## Ga₅P₄As [R3m]
HSE06 results
electron band mass: 0.31 m_e

## CaTlSbCl₆ [P312]
PET-OMAD-S (machine-learned potential) results
bulk elastic modulus: 16 GPa

## β-CsSiH₃
WC results
formation energy from the elements: -0.25 eV per atom

## In₅GaSe₃S₃ [P3m1], +1.5% biaxial strain in the (0001) plane
PET-OMAD-S+D3(BJ) (machine-learned potential) results
average volume per atom: 25.7 Å3/atom

## Cd₅ZnSTe₅ [P3m1]
HSE06 results
calculated lowest direct band-gap energy E_dir: 1.166 eV

## Ca₂CdI₅Br [Cm]
r2SCAN+D3(BJ) results
maximum zone-centre phonon frequency ω_max of the modelled cell: 215.3 1/cm
mixing energy relative to Ca₂CdI₆ and Ca₂CdBr₆ in the C2/m structure: 2.282 meV per atom

## Zn2SiO4 [P-3m1]
PET-OMAD-S (machine-learned potential) results
bulk elastic modulus: 137 GPa

## Ca₂AuSi [Fm3̄m]
r2SCAN+SOC results
formation energy from the elements: -0.58 eV per atom

## SiSe₂ [I4̄2d]
PET-OMAD-S+D3(BJ) (machine-learned potential) results
remark: doubtful: it relaxed to a cell whose proportions differ from the given one's by over 8%
Tr(κL)/3 at 300 K: 4.070 W/mK
basal-plane (⊥ c) lattice thermal conductivity at T = 300 K: 3.535 W/mK
c-axis lattice thermal conductivity at 300 K: 5.139 W/mK
directionally averaged lattice thermal conductivity at 300 K without isotope scattering: 4.223 W/mK

## ScYAl₂N₄ [P2/m]
PBEsol results
shear sound speed (polycrystalline): 5.242 km/s
Debye characteristic temperature from elastic data: 790.0 K

## MgS [P4₂/mnm]
HSE06 results
average volume per atom: 23.6 Å3/atom
experiment: MgS (Fm-3m): volume 17.61 Å³/atom (diffraction)

## Mg₂CdZnO₄ [R3m], +3% uniaxial strain along [0001]
r2SCAN-L results
strain energy: 7.401 meV per atom
uniaxial stress σ (positive in tension): 8.014 GPa